Computed values

1. MoRu<sub>2</sub>Al in Fm-3m: GGA-PBEsol density 9.724 g/cm^3, mean NN distance 2.622 Å, unit-cell edge length a 6.055 Å, ⟨d⟩ from the Mo site to its 8 NNs 2.622 Å
2. hexagonal close-packed K: RPBE DOS near E<sub>F</sub> (about ±0.2 eV) 0.666 states/eV per atom, ⟨v<sub>F</sub>⟩ 8.495 10⁵ m/s, orientationally averaged unscreened plasma frequency 4.618 eV, intraband plasma energy for polarisation parallel to the basal plane 4.606 eV, ω<sub>p</sub> ∥ c 4.643 eV, mean ρ<sub>0</sub> × λ over crystal directions 20.89 10⁻¹⁶ Ω m² [experimental value: K (Im-3m): plasma energy 3.9 eV; K (bcc, Im-3m): plasma energy 3.72 eV (optical)]
3. LiF, at 6 gigapascals: GGA-PBEsol average volume per atom 7.5 A^3/atom [experimental value: LiF (Fm-3m) at ambient pressure: volume 8.17 Å³/atom (diffraction)]
4. ScGaAl<sub>2</sub>N<sub>4</sub> in P4mm: GGA-PBEsol directionally averaged hole effective mass (harmonic mean) 0.304 m_e, G<sub>VRH</sub> 171.6 GPa, Young's modulus E in the Hill approximation 412.3 GPa, C<sub>11</sub> 486.8 GPa, C<sub>12</sub> 45.11 GPa